At the DFT-r2SCAN level, LaFeZn4 (space group P63/mmc) shows a volume per atom of 17.5 Å³ per atom.
According to HSE06+D3, Bi2Se3 (space group C2/m) has a volume per atom of 27.9 Å³ per atom. In experiments on Bi2Se3 (R-3m), the volume is 28.38 Å³/atom (diffraction).
At the DFT-PBE level, potassium hexafluorochromate(IV) (K$_2$CrF$_6$) (space group Fm$\bar{3}$m) shows a volume per atom of 16.5 Å³ per atom.
According to r2SCAN+rVV10, Cs$_4$Au$_2$(CN)Cl (space group Cm) has a volume per atom of 32.1 Å³ per atom.